DFT results

Formula  Symmetry  Case  expt.  Method  Remark  Result
trigonal hafnium zirconium sulfide (HfZrS4)  No. 164  -  -  GLLB-SC  -  harmonic average of the effective mass of holes over crystal directions 0.726 m_0
wurtzite SiC  -  -  band gap = 3.2 eV (2H)  HSE06@PBE  -  calculated energy band gap 3.20 eV
orthorhombic Sn2SSe  No. 25  -1% [010] uniaxial strain  -  PBE  -  strain-induced change in total energy 1.022 meV per atom; applied uniaxial stress (σ > 0 for tension) -1.242 GPa
ScGaO3  R3c  -  -  MACE-MPA-0 (machine-learned potential)  -  mean atomic volume 11.0 A^3/atom
tetragonal molybdenum tungsten oxide (MoWO6)  No. 99  +3% [100] uniaxial strain  -  revPBE  -  calculated energy band gap 0.22 eV
copper oxide (CuO)  -  free-standing 2D crystal  -  PBE  without LO-TO splitting  highest-frequency Γ mode without LO–TO splitting 570 1/cm
HfGeO4  Cmmm  -3% biaxial strain in the (001) plane  -  LDA  -  a 6.261 Å; b 6.379 Å; c 3.090 Å; ρ 8.480 g/cm3; avg. NN distance rNN 1.894 Å; distance from oxygen to the closest atom in its first coordination shell 1.821 Å
hexagonal lithium barium arsenide (LiBaAs)  No. 187  biaxially strained by +1.2% in the (0001) plane  -  PBE  -  a 4.604 Å; c 4.603 Å; ρ 4.306 g/cm3; avg. NN distance rNN 2.944 Å; distance from barium to the closest atom in its first coordination shell 3.516 Å; maximum distance from Ba to its first-shell neighbors 3.516 Å
trigonal SnSi4C  No. 156  biaxially strained by +1.6% in the (0001) plane  -  PBEsol  -  mean atomic volume 18.8 A^3/atom
orthorhombic Cd3SeTe2  No. 44  applied [010]–[100] shear of +1.2%  -  bond-order (force field)  -  strain-induced change in total energy 0.209 meV per atom; shearing stress 0.164 GPa
chalcopyrite CdSnP2  -  fixed CdSnAs2 cell  -  PET-OMAD-S (machine-learned potential)  -  incompressibility 38 GPa
tetragonal strontium copper nickel arsenide (SrCuNiAs2)  No. 119  +1.5% [100] uniaxial strain  -  PBEsol  -  density of states at the Fermi energy 0.356 states/eV per atom; strain-induced change in total energy 1.473 meV per atom; applied uniaxial stress (σ > 0 for tension) 1.828 GPa
zinc-blende SiGe  No. 216  -  -  PBEsol  -  calculated lowest direct bandgap 1.641 eV
trigonal cesium lithium sulfide (CsLi3S2)  No. 164  +2% (0001) biaxial strain, out-of-plane dimension fixed  -  PBE  -  calculated energy band gap 2.68 eV
tetragonal CdHg3SeTe3  No. 123  -  -  r2SCAN  -  DOS near EF (about ±0.2 eV) 0.468 states/eV per atom
rhombohedral indium telluride (InTe)  No. 160  fixed InSe cell  unstrained InTe (I4/mcm): band gap = 0.22 eV (polycrystal, optical absorption)  r2SCAN+D4  -  calculated energy band gap 0.23 eV
monoclinic Ga3Al4P2As5  No. 8  biaxially strained by -2% in the (010) plane  -  HSE06@PBE  -  calculated lowest direct bandgap 2.137 eV
hexagonal barium lead vanadium selenide (BaPbV2Se6)  No. 187  -  -  HSE06  -  largest atomic spin magnetic moment 1.873 Bohr magnetons
trigonal WTaSe3Te  No. 156  -1.6% [11-20] uniaxial strain  -  PBE+D3(BJ)  -  ⟨ε⊥⟩ 0.395 %
B1 ErSb  -  -  a = 6.106 Å (NaCl type)  PBE  -  a 6.244 Å; ρ 7.884 g/cm3; avg. NN distance rNN 3.122 Å; distance from antimony to the closest atom in its first coordination shell 3.122 Å; maximum distance from Sb to its first-shell neighbors 3.122 Å
orthorhombic B3PAs2  No. 44  biaxially strained by +1.6% in the (100) plane  -  PBEsol+D3(BJ)  -  calculated energy band gap 0.85 eV
orthorhombic barium zirconium titanium oxide (Ba3ZrTi2O9)  No. 35  biaxially strained by -0.8% in the (100) plane  -  PET-OMat-S (machine-learned potential)  -  strain-induced change in total energy 1.353 meV per atom; average of the two in-plane principal stresses (tension taken as positive) -2.009 GPa
tetragonal sodium lanthanum zirconium oxide (NaLaZr2O6)  No. 121  -  -  mBJ  -  harmonic average of the effective mass of holes over crystal directions 1.557 m_0
rhombohedral Au-Ag compound AuAg  No. 166  -  Ag0.5Au0.5 (alloy, Fm-3m): formation enthalpy = -0.95 kcal/mol, or -0.0412 eV/atom (solid solution)  LAK  doubtful: it includes the strain energy of another functional's geometry  heat of formation -0.04 eV/atom
cubic Mo-Os-Al compound MoOs2Al  No. 225  -  -  LDA  without LO-TO splitting  highest-frequency Γ mode without LO–TO splitting 320 1/cm
orthorhombic tantalum niobium nitride (TaNbN2)  No. 25  biaxially strained by +2.4% in the (100) plane  -  PET-MAD-S 1.6 (machine-learned potential)  -  mean atomic volume 11.3 A^3/atom
Li2BiNbO6  R3  on the lattice of Li2TaNbO6  -  PBEsol  -  calculated energy band gap 1.57 eV
rhombohedral BiSbS3  No. 160  -  -  vdW-DF-cx  -  mean atomic volume 24.9 A^3/atom
monoclinic hafnium niobium vanadium oxide (HfNbV2O8)  No. 3  -  -  PET-OMat-S (machine-learned potential)  without LO-TO splitting  highest-frequency Γ mode without LO–TO splitting 779 1/cm
orthorhombic Rh-Fe compound RhFe  No. 65  -  -  LDA  -  a 2.713 Å; b 4.354 Å; c 4.217 Å; ρ 10.59 g/cm3; avg. NN distance rNN 2.507 Å
monoclinic InB5N6  No. 8  -  -  PET-MAD-S 1.6 (machine-learned potential)  -  Voigt–Reuss–Hill shear modulus 169.7 GPa; Young's modulus (Voigt–Reuss–Hill average) 414.5 GPa; Poisson's ratio (Voigt–Reuss–Hill average) 0.221; longitudinal wave velocity of the polycrystalline aggregate 10.32 km/s; vt (polycrystal) 6.172 km/s; Debye temperature from elastic wave velocities 1023 K
Zr4TaNbMo2N8  Fmm2  -  -  PET-MAD-S 1.6 (machine-learned potential)  -  mean atomic volume 11.1 A^3/atom